First-principles data

## Ba2LaSbO6 (R-3), -1% biaxial strain in the (0001) plane
DFT (r2SCAN) results
lowest Γ-point phonon frequency excluding acoustic modes (imaginary reported as negative): -29.90 cm^-1

## SrTiNi2Sb2 (R3m)
DFT-PBE results
density of states within about 0.2 eV of the Fermi energy: 0.273 states/eV per atom

## Ga4Se3Te (P3m1, trigonal)
LDA+SOC results
theoretical band gap: 0.18 eV

## AgInTe2 (P-4m2, tetragonal), at 0.5 GPa
PET-MAD-S 1.6 (machine-learned potential) results
volume: 33.6 Å3/atom
experimental value: AgInTe2 (I-42d) at ambient pressure: volume 33.02 Å³/atom (diffraction)